Simulation summary

1. β-cobalt: PBEsol density 9.393 g/cm³, mean distance to the nearest neighbour 2.452 Å, lattice constant a 3.467 Å, mean distance from the Co site to its 12 nearest neighbours 2.452 Å [experiment: density = 8.8 g/cm³ (fcc, 298 K), a = 3.544 Å (β, fcc, 298 K)]
2. FePtPdNi [No. 47]: optB86b-vdW net magnetic moment 1.15 μB per atom
3. Cs2LiInBr6 [No. 123], P4/mmm ordering, 67% unlike pairs: PBE calculated band gap 1.26 eV
4. fcc titanium: MACE-MPA-0 (machine-learned potential) elastic constant C11 122.5 GPa, elastic constant C12 128.2 GPa, elastic constant C44 68.64 GPa
5. AgSbF2Br2 [No. 99]: LDA (remark: doubtful: it relaxed to a cell whose proportions differ from the given one's by over 8%) volume 18.1 Å³ per atom
6. ZrAgGe [I4/mmm]: LDA density of states within about 0.2 eV of the Fermi level 0.286 states/eV per atom
7. O3-NaScO2 [R-3m]: PBEsol volume 11.6 Å³ per atom [experiment: volume = 11.77 Å³/atom (diffraction)]
8. zirconium disulfide (ZrS2), two-dimensional (2D) nanosheet: PBEsol (remark: without LO-TO splitting) highest zone-center phonon frequency 342 cm⁻¹